CoFeMnNi (P3m1) was studied in PBEsol (remark: doubtful), where its largest spin moment on one atom equals 1.277 μB. Within PET-OMAD-S (machine-learned potential), In2GaSbAs2 (P3m1) is found to have an elastic constant C44 of 21.87 GPa. Al₂BGaN₄ (Cm) was studied in HSE06@PBE, where its theoretical smallest direct gap equals 4.388 eV. Within PET-MAD-S 1.6+D3(BJ) (machine-learned potential), rhombohedral indium monoselenide is found to have a volume of 29.3 Å³ per atom. Within PBE, GaIn₃Te₄ (I4̄2m) is found to have a volume of 33.3 Å³ per atom. CoZn (P-6m2) (+0.75% biaxial strain in the (0001) plane) was studied in PBEsol, where its magnetic moment equals 0.62 μB per atom. Within PBE, δ′-niobium nitride (at 20 GPa) is found to have a density of states within about 0.2 eV of the Fermi level of 0.190 states/eV per atom, a mean Fermi velocity of 4.902 10⁵ m/s, a Drude plasma energy (mean over directions) of 3.542 eV, a Drude plasma energy (in the basal plane) of 3.314 eV, a Drude plasma energy (along c) of 3.958 eV and a resistivity times mean free path, ρλ (mean over directions) of 20.55 10⁻¹⁶ Ω m². In the lab, NbN (Fm-3m) shows a plasma energy of 9.15 eV (film, Drude-Lorentz fit to a published dielectric function) and a plasma energy of 10.6 eV (film, ellipsometry). CoNi3Si4 (Pm) was studied in PBE, where its formation energy equals -0.49 eV per atom. AuCl₄Lu (C2/m) was studied in RPBE (remark: doubtful: it includes the strain energy of another functional's geometry), where its formation energy equals -1.40 eV per atom. Within PET-MAD-S 1.6 (machine-learned potential), rock-salt GeC (Fm-3m) (remark: doubtful: it includes the strain energy of another functional's geometry) is found to have an energy relative to the P63/mmc structure of 477.8 meV/atom. Within vdW-DF2, ClFSn (P4/nmm) is found to have a theoretical band gap of 2.80 eV. CuPt-ordered AlAs₂Ga was studied in PBE, where its lattice constant a equals 4.061 Å, its lattice constant c equals 19.88 Å, its density equals 4.325 g/cm³ and its mean distance to the nearest neighbour equals 2.484 Å. Within PET-OMAD-S (machine-learned potential), PbSSnTe (R3m) is found to have a lowest optical phonon at the zone centre (negative if imaginary) of 42.09 cm⁻¹. CsO₂V (P4/mmm) was studied in SCAN (remark: not the ground state), where its density of states within about 0.2 eV of the Fermi level equals 0.758 states/eV per atom, its mean Fermi velocity equals 2.849 10⁵ m/s, its spin polarisation near the Fermi level equals 57.14 % and its largest spin moment on one atom equals 2.656 μB. Within LDA, CrMoN₂ (Pmm2) is found to have a density of states within about 0.2 eV of the Fermi level of 0.601 states/eV per atom and a mean Fermi velocity of 3.646 10⁵ m/s. zinc silicon nitride (ZnSiN₂) (R3m) (biaxially strained by +1.5% in the (0001) plane, cell otherwise fixed) was studied in PBEsol, where its energy relative to the unstrained cell equals 5.915 meV/atom and its mean in-plane stress, positive in tension equals 6.503 GPa. Ni₄P₄SrZr (C2/m) was studied in PBE, where its theoretical band gap equals 0.00 eV. Al₂CoPt₂ (Imm2) was studied in r2SCAN (remark: doubtful: it includes the strain energy of another functional's geometry), where its formation energy equals -0.49 eV per atom. Within PBE+D3(BJ), As₂Ga₂InSb (P3m1) (remark: doubtful: it includes the strain energy of another functional's geometry) is found to have a formation energy of -0.17 eV per atom. double perovskite Ba₂IrLaO₆ (R3̄) ((0001) biaxial strain, ε = +2.4%) was studied in PBE, where its lattice constant a equals 6.281 Å, its lattice constant c equals 14.45 Å, its density equals 7.081 g/cm³, its mean distance to the nearest neighbour equals 2.217 Å, its shortest distance from O to its first shell of neighbours equals 2.000 Å and its longest distance from O to its first shell of neighbours equals 2.000 Å. Al₂AsP (Cm) was studied in PBEsol, where its volume equals 21.7 Å³ per atom. PbSSeSn (Pm) (-0.75% uniaxial strain parallel to [010]) was studied in LDA, where its energy relative to the unstrained cell equals 0.229 meV/atom and its uniaxial stress, positive in tension equals -0.387 GPa. Within r2SCAN+D3(BJ), HgMg3S2Se2 (Cmm2) (remark: doubtful) is found to have a hole mass (harmonic mean over directions) of 0.481 m_e. In2Ga3AlP6 (Cm) (at 3 GPa) was studied in r2SCAN, where its theoretical band gap equals 0.00 eV.